1. SiGeO₄ (I4₁md): GGA-PBEsol static dielectric constant 12.7
2. AlGaS₃ (C2/m), (100) surface, 7.6-Å-thick slab: HSE06@PBE calculated band gap 2.32 eV
3. hexagonal molybdenum phosphide, (112̄0) surface, 4.8-Å-thick slab: revPBE (remark: doubtful: it includes the strain energy of another functional's geometry) surface energy 2.17 J/m²
4. hcp magnesium (P6₃/mmc), (0001) surface, 15.4-Å-thick slab: PET-OMat-S (machine-learned potential) surface energy 0.51 J/m²; vs measured: Mg (P63/mmc): mean surface energy 0.79 J/m²
5. CdSe2O5 (C2/c): PET-MAD-S 1.6 (machine-learned potential) volume 15.2 Å³ per atom; vs measured: volume 14.89 Å³/atom (298 K, diffraction)
6. B₃P₂As (I4̄m2): r2SCAN0 calculated widest gap near the Fermi level 2.616 eV, calculated gap between filled and empty levels 2.616 eV
7. Ga2AlAs3 (P3m1), neutral Ga-on-As antisite (next to 1 Al and 3 Ga), under +3% of biaxial strain in the (0001) plane ({111} on the underlying cubic axes), 24-atom cell: SCAN (remark: doubtful: the moment doesn't fit the electron count, so bands are partly filled on this k-mesh) net spin moment of the cell 0.778 μB, largest spin moment on one atom 0.123 μB
8. SnAgAu₂ (Cmcm), (001) surface, 4.9-Å-thick slab: DFT-LDA (remark: doubtful) density of states within about 0.2 eV of the Fermi level 0.389 states/eV per atom
9. HgCdPb₆Se₂Te₆ (Imm2): GGA-PBEsol energy of mixing from Pb3HgSeTe3 and Pb3CdSeTe3 in the Amm2 structure 0.203 meV/atom
10. SnSiO4 (P21), N substituting for O (site 3 of 8), 1 in 16: SevenNet-0 (machine-learned potential) (remark: doubtful) substitution energy 5.36 eV
11. Pt₂NbSi₃ (Pmc2₁), neutral V_Pt (10-fold site), pure-element reservoirs, 24-atom supercell: r²SCAN formation energy 2.57 eV
12. 2H-molybdenum ditelluride (P6₃/mmc), Fe_Mo, (0001)-oriented, in-plane biaxial strain of +2%, 1 of 8 sites doped: vdW-DF-cx (remark: doubtful: it includes the strain energy of another functional's geometry) substitution energy 1.73 eV
13. rhombohedral Al4C3 (R-3m), neutral Al vacancy (site 2 of 2), 28-atom cell: PBE+D3 calculated widest gap near the Fermi level 1.646 eV, calculated gap between filled and empty levels 0.000 eV; vs measured: undoped Al4C3 (R-3m): band gap 2.3 eV (single crystal, optical absorption)
14. InGaZnO₄ (IGZO) (R3m), (112̄0) surface, 5.0-Å-thick slab: PBE+D3 ionization energy 5.80 eV
15. AlScYN₃ (C2/c): PET-OMat-S (machine-learned potential) volume 11.8 Å³ per atom
16. Al₃TiO₆ (R3): GGA-PBEsol (remark: doubtful) density of states within about 0.4 eV of the Fermi level 0.339 states/eV per atom, spin polarisation near the Fermi level 97.67 %
17. Ga₃AlSb₄ (P4̄3m), Zn_Al, sublattice concentration 1/4: GGA-PBE lattice constant a 6.205 Å, mean distance from the doped site to its 4 nearest neighbours 2.645 Å, change in volume per atom -0.520 %
18. Ge₂SiC (Pmn2₁): PET-MAD-S 1.6 (machine-learned potential) (remark: doubtful: it relaxed to a cell whose proportions differ from the given one's by over 8%) formation energy 0.26 eV per atom
19. Mo₂TiHf₅N₄ (C2): GGA-PBEsol formation energy -1.14 eV per atom
20. Al₃PAs₂ (P3m1), neutral V_P, +1.2% biaxial strain in the (0001) plane (cubic {111}), 24-atom supercell, referenced to the pure elements: PET-OMat-S (machine-learned potential) formation energy 3.87 eV
21. InScYN₃ (P3m1): PET-OMAD-S+D3(BJ) (machine-learned potential) elastic constant C44 90.85 GPa, Poisson's ratio (Hill average) 0.260, longitudinal speed of sound in a polycrystal 7.100 km/s, transverse speed of sound in a polycrystal 4.044 km/s, elastic Debye temperature 579.1 K
22. NbHfC₂ (R3̄m): GGA-PBE density of states within about 0.2 eV of the Fermi level 0.309 states/eV per atom, mean Fermi velocity 6.512 10⁵ m/s
23. anhydrite (CaSO4) (Cmcm), (001) surface, 10.5 Å film: GGA-PBEsol surface energy 0.36 J/m²
24. cubic titanium hydride: GGA-PBEsol density of states within about 0.2 eV of the Fermi level 0.564 states/eV per atom, mean Fermi velocity 1.948 10⁵ m/s
25. TiSiO₄ (titanium orthosilicate) (Cmmm), (100) surface, 9.4-Å-thick slab: HSEsol ionization energy 8.69 eV
26. KTaO3 (Pm-3m), As substituting for O, 1 in 24: rSCAN (remark: doubtful: it includes the strain energy of another functional's geometry) substitution energy 8.92 eV
27. AlInP₂ (P4̄m2), Ge_Al, sublattice concentration 1/8: GGA-PBE (remark: doubtful) substitution energy 2.02 eV
28. NiSi (Pmmn), (001) surface, 9.4 Å film: WC density of states within about 0.2 eV of the Fermi level 0.301 states/eV per atom
29. AlH3 (R-3c), (11-20) surface, 6.6 Å film: r²SCAN (remark: doubtful: it includes the strain energy of another functional's geometry) surface energy 0.72 J/m²
30. InSc₃Y₂N₆ (Cm): GGA-PBE lattice constant a 17.18 Å, lattice constant b 3.321 Å, lattice constant c 5.716 Å
31. BiSbTe3 (P2/m), sheet, 1 layer: SevenNet-l3i5+D3(BJ) (machine-learned potential) formation energy -0.11 eV per atom
32. L11 PtCu (R-3m): GGA-PBEsol lattice constant a 2.704 Å, lattice constant c 12.76 Å; vs measured: a = 2.7, c = 12.9 Å (L1_1 (rhombohedral, ordered))